Simulation summary

- (0001)-oriented trigonal stannic oxide surface in P3_121, slab thickness = 6.3 Å: r2SCAN meta-GGA ionization energy 8.19 eV; vs experiment: SnO2 (rutile, P42/mnm): ionisation energy 8.5 eV